Q: What does r2SCAN give for tetragonal Pd2ZnAl (No. 123)?
A: The magnetic moment per atom is 0.00 μB per atom.

Q: What does r²SCAN+rVV10 give for orthorhombic Cd3BeS4 (No. 31)?
A: The ΔH_f is -0.88 eV/atom.

Task: estimate the PBE result for orthorhombic Cs3BP2 (No. 71).
Answer: magnetic moment per atom 0.00 μB per atom

Q: What does r2SCAN give for rhombohedral RaSr2TeO6 (No. 146)?
A: The ΔH_f is -2.50 eV/atom.

Q: What does r2SCAN give for tetragonal Cs2BaSnTe4 (No. 121)?
A: The magnetic moment per atom is 0.00 μB per atom.

Q: What does r2SCAN give for tetragonal ScAg4 (No. 87)?
A: The mean atomic volume is 17.8 Å³/atom.
In the lab, it shows a volume of 17.58 Å³/atom (diffraction).

Q: What does r2SCAN give for triclinic Co2IrH5 (No. 1)?
A: The calculated band gap is 0.00 eV.

Q: What does r2SCAN give for orthorhombic HoO(OH) (No. 31)?
A: The mass density is 7.24 g/cc and the formation energy with respect to competing phases is 41 meV atom⁻¹.

Task: estimate the r2SCAN result for cubic CsLiPb2 (No. 227).
Answer: calculated band gap 0.00 eV

Q: What does r2SCAN give for BaAcSbO4 (I4mm)?
A: The mass density is 6.79 g/cc and the cohesive energy per atom is 5.37 eV/atom.

Task: estimate the PBE result for KMn2O4 (P21/m).
Answer: ΔH_f -1.76 eV/atom

Q: What does PBE give for trigonal Ti5Nb2In2B10 (No. 156) (spin polarization neglected)?
A: The ΔH_f is -0.84 eV/atom.

Q: What does HSE06 give for monoclinic PbSnSeS (No. 11)?
A: The calculated minimum direct energy gap is 1.24 eV.

Q: What does PBE give for rhombohedral ZrV4N5 (No. 166) (spin polarization neglected)?
A: The compression modulus is 290 GPa.

Task: estimate the r2SCAN result for cubic NaCu3O4 (No. 223).
Answer: mean atomic volume 9.9 Å³/atom

Task: estimate the r2SCAN result for triclinic Sr2Sb2O2S3 (No. 2).
Answer: electronic dielectric permittivity ε_el (r2SCAN meta-GGA) 6.57

Q: What does HSE06 give for tetragonal TlI (No. 87)?
A: The calculated band gap is 2.80 eV.
In experiments on TlI (Cmcm), the band gap is 2.8 eV.

Q: What does r2SCAN give for orthorhombic ScTiW2B6 (No. 38)?
A: The mass density is 9.12 g/cc, the formation energy with respect to competing phases is -23 meV atom⁻¹, the cohesive energy per atom is 6.96 eV/atom and the density of states at the Fermi energy is 0.20 per eV per atom.

Task: estimate the r2SCAN result for tetragonal NaB5C (No. 123).
Answer: magnetic moment per atom 0.00 μB per atom

Task: estimate the PBE result for BaU2Au6 (P6/mmm).
Answer: largest local moment 2.15 μB, μ_0M_s 0.00 T, magnitude of the spin polarisation of the Fermi-level density of states 0.0 % and magnetic energy difference ΔE = E_other − E_FM (lowest-energy other order) -6.9 meV per magnetic atom

Task: estimate the r2SCAN result for monoclinic MnFe2O4 (No. 8).
Answer: mass density 5.13 g/cc, formation energy with respect to competing phases 13 meV atom⁻¹, cohesive energy per atom 5.20 eV/atom and density of states at the Fermi energy 0.18 per eV per atom
Measurements on MnFe2O4 (Fd-3m) find a density of 4.99 g/cm³ (polycrystal, X-ray density).

Task: estimate the r²SCAN+U result for orthorhombic MnAlO3(OH) (No. 31).
Answer: mean atomic volume 8.0 Å³/atom

Task: estimate the PBEsol result for orthorhombic La2Rh3Ge5 (No. 72) (compare: mixture).
Answer: DFT energy gap at the PBEsol level 0.00 eV
When La2Rh3Ge5 (Ibam) is measured, the band gap is 0 eV (a metal, no gap).

Q: What does r2SCAN give for tetragonal RbCu2F7 (No. 125)?
A: The ΔH_f is -1.98 eV/atom.